Computed values

Q: What does r²SCAN+D3(BJ) give for O₅TaV (space group #31) (+0.8% (010) biaxial strain)?
A: The V/N is 13.0 Å³/atom.
As measured, unstrained O5TaV (Pnma) has a volume of 16.19 Å³/atom (diffraction).

Q: What does DFT-PBE give for CGe₄Si₃Sn₂ (space group #160)?
A: The V/N is 22.3 Å³/atom.

Q: What does optB88-vdW give for CdMg₂SSe₂ (space group #36) (remark: doubtful: it includes the strain energy of another functional's geometry)?
A: The formation enthalpy is -1.18 eV per atom.

Task: estimate the PBE+D3(BJ) result for WMoSe4 (space group P-6m2) (+1.6% biaxial strain in the (0001) plane).
Answer: CBM effective mass 0.55 m_0

Task: estimate the DFT-r2SCAN result for NiPtSi (space group #38).
Answer: electronic DOS in a window of about ±0.2 eV centered on the Fermi energy 0.210 states/eV per atom

Q: What does DFT (LDA) give for w-aluminum nitride (+0.8% uniaxial strain parallel to [0001])?
A: The V/N is 10.3 Å³/atom.
Measurements on unstrained AlN (P63mc) find a volume of 10.43 Å³/atom (diffraction).

Q: What does DFT-PBEsol give for Rb2CuSbCl6 (space group P-3m1) (at 3 GPa)?
A: The length of lattice vector a is 6.910 angstrom, the unit-cell parameter c is 5.824 angstrom, the crystallographic density D_x is 3.923 g cm⁻³, the ⟨d_NN⟩ is 2.701 angstrom, the shortest Sb–neighbor distance in the first coordination shell is 2.609 angstrom and the first-shell Sb bond distance (max.) is 2.609 angstrom.

Task: estimate the PET-OMat-S (machine-learned potential) result for InBSb2 (space group R3m).
Answer: G_H 15.67 GPa, modulus of elasticity (Hill average) 42.18 GPa, C11 57.85 GPa, C12 25.18 GPa, C13 50.98 GPa and C33 99.36 GPa